r2SCAN+U run on monoclinic Cr1 F4 Na2 in P21/c, No. 14 finished: density = 3.27 g/cm³, energy above competing phases = 68 meV/atom
r2SCAN+D4 run on Sb2C4O5F12 in C2/c, (110) surface finished: surface energy = 0.1 J/m²
DFT (r2SCAN) run on orthorhombic Ag3 P1 S4 in Pmn21, No. 31 finished: volume = 21 Å³ per atom; vs expt.: volume = 21.32 Å³/atom (diffraction)
r2SCAN+rVV10 run on Cs2Te2 in Pbam finished: formation energy = -1.1 eV per atom